How well do first-principles methods describe Y2Mo4O15 (P21/c)?

Band gap
- lab: 3.5 eV (monoclinic, powder, UV-vis diffuse reflectance)
- calculated, HSE06 hybrid DFT: 4.80 eV
- calculated, an optimally tuned hybrid with spin-orbit coupling, on the r²SCAN structure: 5.74 eV
- calculated, TASK, on the r²SCAN structure: 4.16 eV
- calculated, SCAN: 3.75 eV
- calculated, LAK: 3.81 eV
- calculated, DFT-LDA: 3.35 eV
- calculated, DFT (PBE): 3.33 eV
- calculated, r²SCAN+U: 3.80 eV
- calculated, PBE0: 5.72 eV
- calculated, an optimally tuned hybrid with spin-orbit coupling: 5.74 eV
- calculated, r²SCAN+rVV10: 3.76 eV
- calculated, HSEsol: 4.92 eV
- calculated, DFT (PBEsol): 3.32 eV
- calculated, r²SCANh: 4.65 eV

Volume
- lab: 15.79 Å³/atom (293 K, diffraction)
- calculated, DFT (PBE): 16.73 Å³/atom
- calculated, r²SCAN+D4: 15.7 Å³/atom
- calculated, B3LYP: 16.89 Å³/atom
- calculated, SCAN: 15.78 Å³/atom
- calculated, PBE+U: 16.74 Å³/atom
- calculated, optB86b-vdW: 15.81 Å³/atom
- calculated, LAK: 16.15 Å³/atom
- calculated, PBE0: 16.2 Å³/atom
- calculated, r2SCAN meta-GGA: 15.93 Å³/atom
- calculated, DFT (PBEsol): 15.8 Å³/atom
- calculated, DFT-LDA: 15.06 Å³/atom
- calculated, revTPSS: 16.27 Å³/atom
- calculated, HSE06 hybrid DFT: 16.22 Å³/atom
- calculated, BLYP: 17.57 Å³/atom